Simulation summary

| Formula | Symmetry | Case | Method | Remark | Result | measured |
|---|---|---|---|---|---|---|
| NbZrSi₂O₈ | No. 119 | -1.5% (110) biaxial strain | GGA-PBEsol | - | volume per atom 10.6 A^3/atom | - |
| TiO₂-II | No. 60 | under uniaxial strain of -1% in the [010] direction | PET-MAD-S 1.6 (machine-learned potential) | - | energy relative to the unstrained structure 0.707 meV per atom; uniaxial stress (tension positive) -2.185 GPa | - |
| zinc-blende InP | No. 216 | - | B3PW91 | - | computed Eg 1.43 eV | band gap = 1.34 eV (zincblende, 300 K, direct) |
| one-dimensional long-period superstructure PdCu₃ | No. 123 | - | GGA-PBEsol | doubtful: it includes the strain energy of another functional's geometry | formation enthalpy -0.08 eV/atom | - |
| Zn2SeTe | P-4m2 | - | PET-MAD-S 1.6+D3(BJ) (machine-learned potential) | - | wavenumber of the lowest-lying optical phonon at the Brillouin zone centre (negative if imaginary) 67.39 cm-1 | - |
| NaLiSiH₆ | No. 216 | under uniaxial strain of +1% in the [111] direction | r²SCAN | - | computed Eg 2.12 eV | - |
| InGaAl₂N₄ | No. 6 | +2% (001) biaxial strain | GGA-PBE | - | unit-cell parameter a 5.371 Å; b 3.311 Å; c-axis lattice parameter 5.615 Å; calculated density 4.898 g cm⁻³; nearest-neighbor distance averaged over all atoms 1.950 Å; shortest In–X distance (X in the first shell) 2.118 Å | - |
| WS₂ | No. 194 | under biaxial strain of +3% in the (0001) plane, other dimensions fixed | GFN1-xTB (tight binding) | - | energy relative to the unstrained structure 22.06 meV per atom; mean in-plane stress (negative in compression) 6.507 GPa | - |
| KLaSn₂O₆ | No. 123 | +1.6% (001) biaxial strain | r²SCAN | - | computed direct gap Eg,dir 2.591 eV | - |
| MoFeP₂ | No. 164 | - | MACE-MPA-0 (machine-learned potential) | without LO-TO splitting | maximum zone-center phonon frequency (no LO-TO splitting) 358 cm-1 | - |
| Hf₄SO₇ | No. 1 | - | SevenNet-l3i5 (machine-learned potential) | - | volume per atom 12.2 A^3/atom | - |
| CrMnNi2As2 | P-62m | +1% biaxial strain in the (0001) plane | PET-OMat-S (machine-learned potential) | - | energy relative to the unstrained structure 1.080 meV per atom; mean in-plane stress (negative in compression) 1.115 GPa | - |
| SiO2 | P6222 | +1.5% biaxial strain in the (0001) plane, other dimensions held | GGA-PBEsol | without LO-TO splitting | maximum zone-center phonon frequency (no LO-TO splitting) 1144 cm-1 | unstrained SiO2 (P42/mnm): highest zone-centre phonon = 966.2 cm⁻¹ (Raman) |
| FeNiCdZn | No. 25 | +1.2% (001) biaxial strain | GGA-PBE | - | unit-cell parameter a 2.788 Å; b 4.425 Å; c-axis lattice parameter 4.715 Å; calculated density 8.345 g cm⁻³; nearest-neighbor distance averaged over all atoms 2.636 Å; shortest Ni–X distance (X in the first shell) 2.563 Å | - |
| GaAlN2 | P3m1 | -1.6% biaxial strain in the (0001) plane | HSE06@PBE | - | computed direct gap Eg,dir 3.989 eV | - |
| cadmoselite (CdSe) | - | under biaxial strain of +1.6% in the (0001) plane, other dimensions fixed | PW91 | - | computed direct gap Eg,dir 0.559 eV | unstrained CdSe (P63mc): band gap = 1.8 eV (295 K) |
| Zn₂Sn₂GeO₈ | No. 12 | - | MACE-MPA-0 (machine-learned potential) | - | bulk modulus K 124 GPa | - |
| ZrNCl | - | 2D sheet | WC | without LO-TO splitting | maximum zone-center phonon frequency (no LO-TO splitting) 654 cm-1 | - |
| Ru2Pb3 | P-4c2 | - | GGA-PBEsol | - | computed Eg 0.18 eV | - |
| Al₄PAs₃ | No. 121 | - | mBJ | - | direction-averaged hole mass mh (harmonic mean) 0.332 mₑ | - |
| Pb₂TiSnO₆ | No. 123 | pressurized to 9 GPa | GGA-PBE | doubtful | CBM effective mass 0.72 mₑ | - |
| Nb2CSn MAX phase | P63/mmc | - | GGA-PBEsol | without LO-TO splitting | maximum zone-center phonon frequency (no LO-TO splitting) 650 cm-1 | - |
| cubic BAs | F-43m | +2.25% shear strain between [110] and [001] | GFN1-xTB (tight binding) | - | direction-averaged hole mass mh (harmonic mean) 0.203 mₑ; energy relative to the unstrained structure 3.176 meV per atom; shear component of the stress tensor 3.457 GPa | - |
| Ca₄CSeI₂ | No. 12 | - | HSE06@PBE | - | computed Eg 1.79 eV | - |
| Ba2LiOsO6 | Fm-3m | +1.5% biaxial strain in the (111) plane | GGA-PBE | - | electronic density of states near the Fermi level (within about 0.2 eV) 0.491 states/eV per atom; spin polarization around the Fermi energy 39.54 %; max. atomic spin moment ms 0.369 Bohr magnetons; energy relative to the unstrained structure 3.031 meV per atom; mean in-plane stress (negative in compression) 2.551 GPa | - |
| TaWSe2Te2 | P-6m2 | - | MS2 | - | electronic density of states near the Fermi level (within about 0.2 eV) 0.497 states/eV per atom | - |
| PbCaNb₂O₆ | No. 123 | - | SevenNet-l3i5 (machine-learned potential) | - | volume per atom 13.6 A^3/atom | - |
| PtPdSi₂ | No. 31 | - | GGA-PBEsol | - | volume per atom 14.7 A^3/atom | - |
| NaLiS | No. 194 | - | r²SCAN | - | arithmetic mean of the Voigt and Reuss shear moduli 24.68 GPa; Young's modulus (Voigt–Reuss–Hill average) 59.78 GPa; C11 88.55 GPa; C12 28.83 GPa; C13 19.48 GPa | - |
| Al₃As₂Sb | No. 156 | [112̄0]–[11̄00] shear strain: +4.5% | PBE0 | - | computed direct gap Eg,dir 1.859 eV | - |
| Mg₂CaHgO₄ | No. 160 | - | PBE+D3(BJ) | - | volume per atom 11.7 A^3/atom | - |
| FeLa₂BiO₆ | No. 148 | uniaxial strain ∥ [11̄00]: +1.6%, transverse dimensions constant | r²SCAN | - | net magnetization 0.50 μB/atom | - |